Calculated properties

We ran SevenNet-l3i5 (machine-learned potential) on Ba₂CdSb₂ (space group Cmc2₁, No. 36) and found that its bulk modulus is 22 GPa.

We ran PET-OMat-S (machine-learned potential) on LaPdCuLi (space group R3m, No. 160) and found that its energy of formation is -0.42 eV/atom.

When Mn₃Pt₁₂Cu (space group P4/mmm, No. 123) is calculated with MN15-L, the net moment is 0.86 μB/atom.

We ran r²SCAN on ZnRhF₆ (space group R3̄, No. 148) and found that its volume is 12.2 Å³/atom.

When LiAu₄ (space group Immm, No. 71) is calculated with SevenNet-l3i5 (machine-learned potential), the volume is 17.2 Å³/atom.

We ran rev-vdW-DF2 on TaSnSe2 (space group P63/mmc) (remark: without LO-TO splitting) and found that its top optical phonon is 275 cm-1.

We ran LDA on Ti₅FeZn₄ (space group P4/mmm, No. 123) and found that its energy of formation is -0.28 eV/atom.

When unstrained ScVO4 (I41/amd) is measured, the optical gap is 3.49 eV (77 K, lowest band of the luminescence excitation spectrum). When zircon-type scandium vanadate (space group I4₁/amd, No. 141) (-3.6% axial strain along [001] at fixed cross-section) is calculated with vdW-DF3-opt2, the calculated band gap is 2.69 eV.

When PbS (Fm-3m) is measured, the formation enthalpy is -100.4 kJ/mol, or -0.5203 eV/atom (298 K). We ran HSE on lead sulfide (space group I4/mmm, No. 139) (remark: doubtful: it includes the strain energy of another functional's geometry) and found that its energy of formation is -0.49 eV/atom.

We ran r²SCAN on MgAg₂ZrSe₄ (space group I4̄, No. 82) (biaxially strained by +1.2% in the (001) plane) and found that its hole mass (harmonic mean over directions) is 1.113 m_e, its energy relative to the unstrained cell is 0.771 meV/atom and its mean in-plane stress, positive in tension is 0.372 GPa.

When Zr4GeCdC2 (space group P-6m2) is calculated with WC, the density of states within about 0.2 eV of the Fermi level is 0.521 states/eV per atom.

When Mn3FeAl4 (space group P4/mmm) is calculated with LDA, the calculated band gap is 0.00 eV.

We ran rev-vdW-DF2 on MgPb₂I₆ (space group C2/m, No. 12) and found that its volume is 40.1 Å³/atom.

We ran MACE-MPA-0 (machine-learned potential) on Ru₃AgCu₂ (space group P3m1, No. 156) and found that its elastic constant C44 is 56.39 GPa, its Poisson's ratio (Hill average) is 0.312, its longitudinal speed of sound in a polycrystal is 5.138 km/s, its transverse speed of sound in a polycrystal is 2.685 km/s and its elastic Debye temperature is 371.5 K.

We ran SevenNet-0 (machine-learned potential) on Ta₂Ru₄NiPt (space group P4/mmm, No. 123) and found that its shear modulus (Hill average) is 41.78 GPa, its Young's modulus (Hill average) is 119.1 GPa, its elastic constant C11 is 323.3 GPa, its elastic constant C12 is 238.5 GPa, its elastic constant C13 is 238.8 GPa and its elastic constant C33 is 316.6 GPa.

When SrMnNiGe2 (space group F222) (I-4m2 order) is calculated with r2SCAN+rVV10, the volume is 18.5 Å³/atom.

We ran WC on CaTcF6 (space group Fm-3m) and found that its energy relative to the P312 structure is 30.45 meV/atom.

When Co₄P₄Se₃S (space group R3, No. 146) is calculated with GGA-PBEsol (remark: doubtful: two programs disagree under PBEsol), the mean electron mass is 3.15 m_e.

When InSc₂Al₄N₇ (space group R3m, No. 160) is calculated with GGA-PBEsol, the calculated band gap is 1.53 eV.

We ran HSE on ScInSe₂O₈ (space group P3̄m1, No. 164) and found that its calculated smallest direct gap is 4.235 eV and its median energy of the optical transitions is 9.048 eV.

When K₃NaAg₂SbBi (space group Imm2, No. 44) is calculated with r²SCAN, the volume is 33.1 Å³/atom.

We ran r²SCAN on HfTi₃P₂ (space group I4mm, No. 107) and found that its volume is 15.4 Å³/atom.

We ran GGA-PBEsol on Fe₃PtNi₂ (space group P3m1, No. 156) and found that its density of states within about 0.2 eV of the Fermi level is 1.260 states/eV per atom, its spin polarisation near the Fermi level is -69.58 %, its largest spin moment on one atom is 2.646 μB and its orbital moment of the most magnetic element is 0.074 μB.

When Ta₃In₂Te₆ (space group R32, No. 155) is calculated with r²SCAN, the density of states within about 0.4 eV of the Fermi level is 0.398 states/eV per atom.

We ran r²SCAN on GeIrF6 (space group P3) and found that its volume is 12.9 Å³/atom.

Measurements on unstrained HgO (Imm2) find a volume of 16.13 Å³/atom (diffraction). We ran vdW-DF-C09 on hexagonal mercuric oxide (biaxially strained by -0.75% in the (101̄0) plane) and found that its volume is 14.8 Å³/atom.

We ran optB88-vdW on scheelite-type barium tungstate (space group I4₁/a, No. 88) (+2.25% shear deformation between [001] and [110]) (remark: doubtful) and found that its hole mass (harmonic mean over directions) is 3.220 m_e.

We ran HSE on CaLa2GeO6 (space group R-3) and found that its calculated smallest direct gap is 6.530 eV, its shear modulus (Hill average) is 54.94 GPa, its Young's modulus (Hill average) is 144.1 GPa, its elastic constant C11 is 241.7 GPa, its elastic constant C12 is 94.90 GPa and its elastic constant C13 is 65.22 GPa.

When Mg₂TaO₃ (space group P3̄m1, No. 164) is calculated with GGA-PBEsol, the energy of formation is -2.34 eV/atom.

We ran HSE on HfFe₅ (space group F4̄3m, No. 216) and found that its density of states within about 0.2 eV of the Fermi level is 0.198 states/eV per atom, its spin polarisation near the Fermi level is 40.21 % and its largest spin moment on one atom is 3.124 μB.

Experimentally, C2N4O4S3 (C2/c) has a volume of 15.61 Å³/atom (293 K, diffraction). When C₂N₄O₄S₃ (space group C2/c, No. 15) is calculated with HSE06+D3, the volume is 15.7 Å³/atom.

We ran MACE-MPA-0 (machine-learned potential) on Sn₆SSeTe₄ (space group Cm, No. 8) and found that its shear modulus (Hill average) is 4.87 GPa, its Young's modulus (Hill average) is 12.53 GPa, its Poisson's ratio (Hill average) is 0.287, its longitudinal speed of sound in a polycrystal is 1.774 km/s, its transverse speed of sound in a polycrystal is 0.969 km/s and its elastic Debye temperature is 97.80 K.